First-principles data

In experiments on BaPbO3 (Imma), the volume is 15.44 Å³/atom (diffraction). Calculations on BaPbO3 in Imma, no. 74 with DFT (r2SCAN) yield a mean atomic volume of 16 Å³ per atom.

With DFT (r2SCAN), we obtain for iron dissolved at low concentration in Ti8CN2 in C2/m, no. 12 a solution energy of Fe relative to its pure element of 0.98 eV, an enthalpy of solution of Fe at saturation of 1.44 eV and a lattice volume change per dissolved iron atom of -6.2 Å^3.

With DFT (r2SCAN), we obtain for the (11-20) surface of Sc2O3 in R-3c a surface energy per unit area of 1.7 J m-2.

When CdC6O4N2H2 (P21/c) is measured, the volume is 11.25 Å³/atom (298 K, diffraction). With r2SCAN+rVV10, we obtain for CdC6O4N2H2 in P2_1/c, no. 14 a mean atomic volume of 11 Å³ per atom.

Calculations on Ba4Ti3O10 in Fmm2, no. 42 with hybrid DFT (HSE06) yield a calculated band gap of 3.8 eV.

Experimentally, Y2Ni7 (R-3m) has a band gap of 0 eV (a metal, no gap). Calculations on Y2Ni7 in R-3m with DFT (r2SCAN) yield a calculated band gap of 0.0 eV.

Calculations on Sc5Hf5Ge6 in Amm2, no. 38 with DFT (r2SCAN) (remark: 38% if the elements aren't told apart) yield a surface area fraction of the dominant form on the equilibrium crystal shape of 26 %.

With r2SCAN+rVV10, we obtain for a neutral Te vacancy in Ag2HgSnTe4 in I-4 (Te-rich) an E_form of 1.4 eV.